Computed values

- tetragonal Cu₈Ir (#139), +0.75% uniaxial strain along [110]: PBEsol lowest optical-branch frequency at the BZ center (negative for an imaginary mode) 125.9 cm-1
- rhombohedral AlNi₂Ca (#166): PBEsol ρ(300 K) 10.6 micro-ohm cm
- Nb3Mn (Cmmm): AM05 mean density of states in a window of roughly ±0.2 eV centred on EF 1.069 states/eV per atom, ⟨vF⟩ 3.792 10⁵ m/s
- orthorhombic Zn₃AgRh₂ (#65): HSE06 volume per atom 14.1 Å³ per atom
- tetragonal Tl₂CaSiSe₄ (#121): PBEsol volume per atom 26.7 Å³ per atom
- tetragonal YSc₆N₇ (#139): LDA mean density of states in a window of roughly ±0.4 eV centred on EF 0.046 states/eV per atom
- cubic InCo₂Mn (#225): PET-OMat-S (machine-learned potential) volume per atom 13.3 Å³ per atom
- tetragonal InSc₂YN₄ (#123): LDA ΔHf -1.60 eV/atom
- rhombohedral VSr₃PO₈ (#160), at 10 GPa: r²SCAN+D3(BJ)-ATM theoretical Eg 4.46 eV
- monoclinic AlZn₃ (#12), -1% biaxial strain in the (010) plane: HISS lowest optical-branch frequency at the BZ center (negative for an imaginary mode) 80.93 cm-1
- CoNi5 (Cmmm): LDA net magnetization 0.78 μB/atom
- tetragonal CuLa₃ (#123): PBEsol incompressibility 33 GPa
- Sr4BiTe2Br (I4/mmm): PBEsol (remark: doubtful) conduction-band effective mass 0.34 m_0
- cubic GaCoMn₂ (#216), +3.6% biaxial strain in the (001) plane: HSE06 theoretical Eg 0.00 eV; vs expt.: unstrained GaCoMn2 (F-43m): band gap = 0 eV (metallic, no gap)
- orthorhombic Cu₃Al (#47): PBEsol (remark: without LO-TO splitting) highest optical phonon frequency at Γ 303 cm-1
- tetragonal TiNb₂Mg₂ (#139): MACE-MPA-0 (machine-learned potential) second-order elastic constant C11 163.0 GPa, second-order elastic constant C12 51.49 GPa, second-order elastic constant C13 65.94 GPa, second-order elastic constant C33 156.4 GPa, second-order elastic constant C44 46.13 GPa
- monoclinic Nb₄C₂SeSTe₂ (#8), +1.5% biaxial strain in the (100) plane, other dimensions held: r²SCAN+D3(BJ) lowest optical-branch frequency at the BZ center (negative for an imaginary mode) 93.74 cm-1
- ZnC4H4O4 (C2): HSE06 theoretical lowest direct band-gap energy E_dir 7.094 eV
- LaPdPb2Si (I4mm): HSE06 theoretical Eg 0.00 eV
- BaSc2Ag3 (P4/mmm): PBEsol ΔHf -0.24 eV/atom
- rhombohedral LuLiC₂O₆ (#148), +1.6% uniaxial strain along [0001]: r²SCAN+D4 lowest optical-branch frequency at the BZ center (negative for an imaginary mode) 97.63 cm-1, average ε∞ 2.875, long-wavelength index of refraction (isotropic average) 1.696, double refraction (ne − no) -0.211
- Cu2Al3 (P-3m1), -1% uniaxial strain along [11-20]: PET-MAD-S 1.6 (machine-learned potential) volume per atom 14.5 Å³ per atom
- La2CdO2 (I4/mmm): r2SCAN lowest optical-branch frequency at the BZ center (negative for an imaginary mode) 64.21 cm-1
- tetragonal AlCs₂H₅ (#123): PET-OMAD-S (machine-learned potential) ΔHf -0.28 eV/atom
- cubic magnesium germanide: PBEsol+D3 theoretical Eg 0.22 eV; vs expt.: band gap = 0.57 eV (0 K, indirect)
- trigonal Ba₃OS₂ (#164): PBEsol incompressibility 52 GPa
- trigonal Al₅InAs₃P₃ (#156): r²SCAN+D3(BJ) (remark: doubtful: it includes the strain energy of another functional's geometry) ΔHf -0.60 eV/atom
- tetragonal Al₅Ta (#123): r2SCAN volume per atom 16.2 Å³ per atom
- monoclinic ordered BCl₁.₅I₁.₅ (#6), at 4.5 GPa: PET-OMat-S+D3(BJ) (machine-learned potential) volume per atom 25.0 Å³ per atom
- AgAcPH (P4/nmm): PBEsol mean density of states in a window of roughly ±0.2 eV centred on EF 0.029 states/eV per atom, Hill-averaged shear modulus GH 42.06 GPa, E_VRH 106.8 GPa, second-order elastic constant C11 171.0 GPa, second-order elastic constant C12 52.37 GPa, second-order elastic constant C13 64.57 GPa
- orthorhombic PdKCsI₄ (#47): HISS conduction-band effective mass 0.69 m_0
- cubic Pt₄ZrMg₃ (#229): PET-OMat-S (machine-learned potential) volume per atom 16.9 Å³ per atom